First-principles data

According to PBEsol, CaRuO4 (space group I41/a, #88) (+1% biaxial strain in the (001) plane, other dimensions held) has a lowest optical phonon frequency at Γ (imaginary shown as negative) of 62.82 cm^-1.

At the HSE06 level, LaMn2Ge2N (space group Cmmm, #65) shows a net magnetization of 0.0 μ_B/atom.

At the HISS level, Ag3VTe4 (space group P-43m) shows a bulk modulus K of 18 GPa.

At the HSEsol level, Ti2NbAl9 (space group Fmmm, #69) shows a computed bandgap of 0.0 eV.

At the r2SCAN+SOC level, Y4GaPS2 (space group P2/m) shows a formation energy per atom of -1.8 eV/atom.

At the rVV10 level, SnSc4Te7 (space group P-3m1, #164) shows a formation energy per atom of -1.0 eV/atom.

At the PBEsol level, Ta2NbCN2 (space group Pm, #6) shows an electronic density of states near the Fermi level (within about 0.4 eV) of 0.254 states/eV per atom.

According to rVV10, HfP2O6F2 (space group P-3m1) (remark: without LO-TO splitting) has an ω_max(Γ) of 1108 cm^-1.

According to PBEsol+DMFT, CaMn3O6 (space group R3) has a largest screened d-shell local moment in the paramagnetic phase of 4.788 Bohr magnetons and a maximum equal-time d-shell moment of 4.809 Bohr magnetons.

At the PBEsol level, TaWIr6 (space group P-6m2, #187) shows a lowest optical phonon frequency at Γ (imaginary shown as negative) of 110.2 cm^-1, a basal-plane resistivity due to electron-phonon scattering at 300 K of 15.36 uOhm cm, a c-axis ρ_e-ph at 300 K of 10.86 uOhm cm, a λ_e-ph of 0.271 and an electron mean free path (EMFP) at 300 K of 12.01 nm.

At the TM level, In3BP4 (space group P-4m2, #115) shows a volume of 21 Å^3/atom.

At the HSE06 level, MgSc2Cd (space group P4/mmm) shows a formation energy per atom of -0.2 eV/atom.

At the LDA level, HgBr2 (space group P3m1, #156) shows a volume of 28 Å^3/atom. Measurements on HgBr2 (Cmc21) find a volume of 32.73 Å³/atom (diffraction).

According to PBEsol, HfSi3C4 (space group Amm2, #38) has a S-wave velocity of the polycrystalline material of 4.014 km s⁻¹ and a θ_D from the mean sound velocity of 587.9 K.

At the r²SCAN level, ZnGa2O4 (space group Imma, #74) (remark: doubtful) shows a hole effective mass m_h* harmonically averaged over directions of 1.740 m_0.

At the r²SCAN level, HfZrAu2Al2 (space group Amm2) (remark: doubtful: the cells may differ in a second way, such as a distortion that only some of them made, so their differences needn't come from the stated change) shows an electronic density of states near the Fermi level (within about 0.4 eV) of 0.305 states/eV per atom and a largest normal-mode wavenumber at the simulation cell's Brillouin-zone center of 364.4 cm^-1.

According to PBEsol, GaPTe2Se2 (space group P1, #1) (remark: doubtful) has an ε_s of 20.

At the r²SCAN level, MgRh2CuB (space group P4/mmm, #123) (on the lattice of MgRh2PtB) shows a computed bandgap of 0.0 eV.

At the PET-MAD-S 1.6 (machine-learned potential) level, Sn2CGe (space group P63mc, #186) shows a volume of 22 Å^3/atom.

At the r²SCAN level, Hf2Mo2CN2 (space group Imm2, #44) (on the lattice of Hf2Nb2CN2) shows a lowest optical phonon frequency at Γ (imaginary shown as negative) of 19.70 cm^-1.

At the PBEsol level, ZnCd3S2Se2 (space group R3m, #160) shows a formation energy per atom of -0.5 eV/atom.

According to HSE06, LaGa6Zn (space group P4/mmm, #123) has a volume of 20 Å^3/atom.

At the DSH level, Mg3V2O8 (space group Cmce, #64) (+1.5% biaxial strain in the (100) plane) shows a computed direct gap E_g,dir of 6.789 eV. Experiment gives unstrained Mg3V2O8 (Cmce) an optical gap of 3.85 eV (fundamental absorption boundary, optical absorption).

At the r²SCAN level, Cs2BaZn2Se3S (space group Cm) shows a volume of 33 Å^3/atom.

According to r²SCAN, TiN has a lattice parameter along the a axis of 4.233 Å, a D_calc of 5.419 g/cc, a mean nearest-neighbour (NN) spacing of 2.116 Å and a mean interatomic distance between titanium and its 6 nearest neighbouring atoms of 2.116 Å. Experiment gives TiN (Fm-3m) a = 4.25 Å (B1) and a density of 5.39 g/cm³ (cubic, 298 K, from lattice constants).

At the HISS level, In4Al2NP5 (space group Pm, #6) shows a computed bandgap of 0.8 eV.

At the HSE06 level, Zn6S5O (space group Pm, #6) shows a computed direct gap E_g,dir of 2.146 eV.

According to PBEsol, Hf8Rh2AgAu (space group I4/mmm, #139) has a formation energy per atom of -0.5 eV/atom.

According to LDA, K2VBr3F (space group Immm, #71) (on the lattice of K2VCl3F) has a net magnetization of 0.4 μ_B/atom.

According to vdW-DF-cx, Ni3InSn2 (space group P6/mmm, #191) has an electronic density of states near the Fermi level (within about 0.2 eV) of 0.404 states/eV per atom, an arithmetic mean of the Voigt and Reuss shear moduli of 54.92 GPa, a polycrystalline Young's modulus (Hill) of 142.6 GPa, an elastic stiffness constant C11 of 183.7 GPa, an elastic stiffness constant C12 of 90.15 GPa and an elastic stiffness constant C13 of 67.81 GPa.

According to PBEsol, Ta3GaC2 (space group P63/mmc, #194) (remark: without LO-TO splitting) has an ω_max(Γ) of 705 cm^-1.

According to MACE-MPA-0 (machine-learned potential), Ti2GaO (space group R3m, #160) has a lowest optical phonon frequency at Γ (imaginary shown as negative) of 104.9 cm^-1.